{"formula": "HfSnTe4", "sg": "Cmc21", "case": "substitutional Se on the Te site (site 4 of 4), 1/24 substitution", "xc": "HSE06+D3(BJ)", "theoretical maximum gap around the Fermi energy [eV]": 0.427, "theoretical HOMO-LUMO gap [eV]": 0.427}
{"formula": "Cd8S5SeTe2", "sg": "Pmm2", "case": "substitutional As on the Te site, 1/4 substitution", "xc": "HSE", "remark": "doubtful", "theoretical maximum gap around the Fermi energy [eV]": 0.494, "total magnetic moment per cell [Bohr magnetons]": 1, "maximum site-projected spin moment [Bohr magnetons]": 0.378}
{"formula": "NaNiSO4F", "sg": "C2/c", "case": "substitutional Li on the Na site, 1/4 substitution", "xc": "r²SCANh", "remark": "not the ground state", "theoretical maximum gap around the Fermi energy [eV]": 4.665, "theoretical HOMO-LUMO gap [eV]": 4.665, "total magnetic moment per cell [Bohr magnetons]": 8, "maximum site-projected spin moment [Bohr magnetons]": 1.766}
{"formula": "AgZn2InTe4", "sg": "I-42m", "case": "substitutional Cd on the In site, 1/4 substitution", "xc": "GGA-PBEsol", "theoretical maximum gap around the Fermi energy [eV]": 0.575, "theoretical HOMO-LUMO gap [eV]": 0.000}
{"formula": "BaC2", "sg": "C2/c", "xc": "HSE", "theoretical maximum gap around the Fermi energy [eV]": 3.252, "theoretical HOMO-LUMO gap [eV]": 3.252}
{"formula": "MgPb2SnSe4", "sg": "P-1", "case": "neutral vacancy on the Se sublattice (next to 1 Mg, 3 Pb and 2 Sn), 32-atom supercell", "xc": "r²SCAN", "theoretical maximum gap around the Fermi energy [eV]": 0.586, "theoretical HOMO-LUMO gap [eV]": 0.586}
{"formula": "SrZrO3", "sg": "Pnma", "case": "Bi substituting for Zr, 1 in 8", "xc": "B3PW91", "theoretical maximum gap around the Fermi energy [eV]": 1.954, "theoretical HOMO-LUMO gap [eV]": 0.000}
{"formula": "Rb2Co2NiS4", "sg": "Fmmm", "case": "neutral vacancy on the Co sublattice, 36-atom supercell", "xc": "vdW-DF2", "theoretical maximum gap around the Fermi energy [eV]": 0.205, "theoretical HOMO-LUMO gap [eV]": 0.000}
{"formula": "Ga4P3As", "sg": "Pm", "case": "Si substituting for P (site 5 of 6), 1 in 12", "xc": "r²SCAN", "theoretical maximum gap around the Fermi energy [eV]": 1.466, "theoretical HOMO-LUMO gap [eV]": 0.000, "lab value": "GaP0.75As0.25 (alloy, F-43m): band gap = 2.12 eV (300 K, indirect, single-crystal epitaxial film, optical measurement)"}
{"formula": "SrCuInSe3", "sg": "P21/m", "case": "neutral Cu vacancy, 24-atom cell", "xc": "r²SCAN", "theoretical maximum gap around the Fermi energy [eV]": 0.794, "theoretical HOMO-LUMO gap [eV]": 0.000}
{"formula": "In2Al2P3As", "sg": "Fmm2", "xc": "HSE", "theoretical maximum gap around the Fermi energy [eV]": 2.023, "theoretical HOMO-LUMO gap [eV]": 2.023}
{"formula": "Ca4Bi2O", "sg": "I4/mmm", "xc": "TASK", "theoretical maximum gap around the Fermi energy [eV]": 1.929, "theoretical HOMO-LUMO gap [eV]": 1.929}
{"formula": "AgGaSTe", "sg": "I212121", "case": "substitutional Se on the Te site, 1/8 substitution", "xc": "HSE", "theoretical maximum gap around the Fermi energy [eV]": 1.563, "theoretical HOMO-LUMO gap [eV]": 1.563}
{"formula": "Ge11Si", "sg": "P1", "case": "neutral Si-on-Ge antisite defect (site 2 of 6), 36-atom supercell", "xc": "HSE", "theoretical maximum gap around the Fermi energy [eV]": 0.804, "theoretical HOMO-LUMO gap [eV]": 0.804}
{"formula": "SrIn2I4", "sg": "C2/m", "case": "substitutional Se on the I site (3-fold site), 1/20 substitution", "xc": "RS-DDH", "theoretical maximum gap around the Fermi energy [eV]": 1.859, "total magnetic moment per cell [Bohr magnetons]": 1, "maximum site-projected spin moment [Bohr magnetons]": 0.153}
{"formula": "CdAlAsSe", "sg": "R3m", "xc": "DSH", "theoretical maximum gap around the Fermi energy [eV]": 2.100, "theoretical HOMO-LUMO gap [eV]": 2.100}
{"formula": "Cs6OTe2", "sg": "P-3", "case": "substitutional I on the Te site, 1/6 substitution", "xc": "SCAN", "remark": "doubtful: the moment doesn't fit the electron count, so bands are partly filled on this k-mesh", "theoretical maximum gap around the Fermi energy [eV]": 1.667, "theoretical HOMO-LUMO gap [eV]": 0.000}
{"formula": "CuCNS", "sg": "P63mc", "case": "Na substituting for Cu, 1 in 8", "xc": "HSE", "theoretical maximum gap around the Fermi energy [eV]": 3.522, "theoretical HOMO-LUMO gap [eV]": 3.522, "lab value": "undoped CuCNS (P63mc): band gap = 3.6 eV"}
{"formula": "Hf2N2O", "sg": "P21/m", "case": "Se substituting for N (4-fold site), 1 in 16", "xc": "AK13", "theoretical maximum gap around the Fermi energy [eV]": 1.697, "theoretical HOMO-LUMO gap [eV]": 0.000}
{"formula": "LaOH", "sg": "F-43m", "xc": "HSE", "theoretical maximum gap around the Fermi energy [eV]": 4.794, "theoretical HOMO-LUMO gap [eV]": 4.794}
{"formula": "CsLiCdO2", "sg": "C2/m", "case": "neutral vacancy on the Cd sublattice, 30-atom supercell", "xc": "optB88-vdW", "theoretical maximum gap around the Fermi energy [eV]": 1.738, "theoretical HOMO-LUMO gap [eV]": 0.000}
{"formula": "Ta2O5", "sg": "Cmmm", "case": "Au substituting for Ta, 1 in 8", "xc": "HSE", "theoretical maximum gap around the Fermi energy [eV]": 2.067, "theoretical HOMO-LUMO gap [eV]": 2.067, "lab value": "undoped Ta2O5 (phase not stated): band gap = 3.85 eV (crystalline)"}
{"formula": "Pb4CdSe2Te3", "sg": "Cm", "xc": "HSE", "theoretical maximum gap around the Fermi energy [eV]": 1.036, "theoretical HOMO-LUMO gap [eV]": 1.036}
{"formula": "SrCaSiO4", "sg": "P21/m", "case": "substitutional Al on the Si site, 1/4 substitution", "xc": "GW (G₀W₀@r²SCAN)", "theoretical maximum gap around the Fermi energy [eV]": 4.151, "theoretical HOMO-LUMO gap [eV]": 2.355}